Calculated properties

With r2SCAN, we obtain for Li7Pt2As3 in Imm2 a computed bandgap energy of 0.00 eV.
With r2SCAN, we obtain for BeF2 in I4132 a computed bandgap energy of 8.97 eV.
With r2SCANh, we obtain for BaHgO2 in P6322 a computed bandgap energy of 3.64 eV.
With r2SCAN+rVV10, we obtain for CsRbSe in Pnma a computed bandgap energy of 2.53 eV.
Calculations on Li2WSe4 in I-42m with r2SCAN yield a computed bandgap energy of 1.50 eV.
With r2SCAN, we obtain for FeCoAs2 in P21/m a computed bandgap energy of 0.00 eV.
With r2SCAN+U+rVV10, we obtain for ordered CoI0.75Br0.75Cl0.5 in P2 a computed bandgap energy of 2.43 eV.
Calculations on LaYO2(C2O4) in Fmm2 with HSE06 yield a computed bandgap energy of 4.89 eV.
With PBE, we obtain for double perovskite Ba2MnWO6 in Fm-3m a computed bandgap energy of 1.09 eV.
With HSE06, we obtain for Tl2TeBr6 in Fm-3m a computed bandgap energy of 2.34 eV. In the lab, Tl2TeBr6 (P4/mnc) shows an optical gap of 2.06 eV (optical).
With r2SCAN, we obtain for LiCaAu in F-43m a computed bandgap energy of 0.00 eV. When LiCaAu (Pnma) is measured, the band gap is 0 eV (metallic, no gap).
With HSE06+D3, we obtain for Mg3NiO4 in Pm-3m a computed bandgap energy of 5.15 eV.